Crystal; Symmetry; System; Functional; Result; lab value
Th2Ge(110); I4/mcm, #140; -; r²SCAN; surface energy 1.45 J/m2; -
Ba5Mo2N7; P-1, #2; -; r2SCAN, of the electrons alone, at long wavelengths; "birefringence 0.106; refractive index 2.430"; -
Th4B2C5(310); C2/m, #12; -; r²SCAN; work function 2.58 eV; -
ZrV2H4; I4_1/a, #88; -; r²SCAN; "density 5.63 g/cm³; energy above competing phases 58 meV/atom; cohesive energy 3.85 eV/atom; states at Fermi level 0.46 per eV per atom"; -
Sr3Al3Ge2SbO14; P321; temperature: 1000, phases: crystal; r²SCAN; volume of the crystal at 1000 K, by ab initio dynamics 13.48 Å³ per atom; -
NiZnAl4; I41/amd; -; r2SCAN with the coupling to phonons; Sommerfeld coefficient γ in r2SCAN, with any correction for spin-orbit coupling 5.63 mJ/(mol K²); -
Hf2PtN; Cmcm; -; r²SCAN; "root-mean-square Fermi velocity 4.04 10⁵ m/s; plasma frequency along a 5.04 eV; plasma frequency along b 3.00 eV; plasma frequency along c 4.17 eV"; -
SrNb8O14; Pbam, #55; -; r²SCAN; energy of formation -2.77 eV/atom; -
Dy2NiAs2(10-14); P6_3/mmc, #194; spin-restricted; r²SCAN; work function 3.49 eV; -
AsTe; Fm-3m; -; r²SCAN; "density 6.55 g/cm³; energy above competing phases 152 meV/atom; cohesive energy 2.42 eV/atom; states at Fermi level 0.48 per eV per atom"; -
BaSe3; P-42_1m, #113; temperature: 300, grain: 20; PBEsol; lattice thermal conductivity along c at 300 K by the Boltzmann equation in PBEsol 1.12 W/(m K); thermal conductivity 1.07 W/(m K) (polycrystal, 295 K, total thermal conductivity of a semiconductor)
CuAu-ordered CuInS2; P-4m2; -; r²SCAN; "lattice thermal conductivity in its best direction at 300 K by the Boltzmann equation in r2SCAN 9.98 W/(m K); rise in the lattice thermal conductivity in r2SCAN at 300 K with one isotope of each element 0.56 %"; -